Simulation summary

LaCuOTe in P4/nmm | PBE+D3 | a: 4.149 Å | c-axis length: 9.182 Å [lab value: a = 4.178 Å (single crystal, 153 K, single-crystal X-ray diffraction)]
YbCl2 in Pbca | DFT (LDA) | ΔH_f: -2.50 eV/atom [lab value: formation enthalpy = -191.1 kcal/mol (298 K)]
GaY in Cmcm | hybrid DFT (HSE06) | average volume per atom: 24.0 Å^3/atom [lab value: volume = 23.79 Å³/atom (diffraction)]
RhGa3 in P42/mnm | r2SCAN+D3 | average volume per atom: 17.0 Å^3/atom [lab value: RhGa3 (Cmc21): volume = 15.56 Å³/atom (diffraction)]
YCl3 in C2/m | vdW-DF-cx | a: 6.819 Å | b: 11.843 Å | c-axis length: 6.506 Å | crystallographic angle β: 110.27 degrees [lab value: a = 6.92, b = 11.94, c = 6.44 Å (diffraction, on the paper's own axes)]
LiClO4 in Pnma | DFT (PBEsol) | average volume per atom: 12.0 Å^3/atom [lab value: volume = 12.05 Å³/atom (diffraction)]
PbF2 in Fm-3m | DFT (PBEsol) | static ε_r: 29.3 [lab value: static permittivity = 29 (fluorite, single crystal, 298 K)]
Mn3Al2Si3O12 in Ia-3d | rVV10 | spin contribution to the Mn magnetic moment: 4.24 μ_B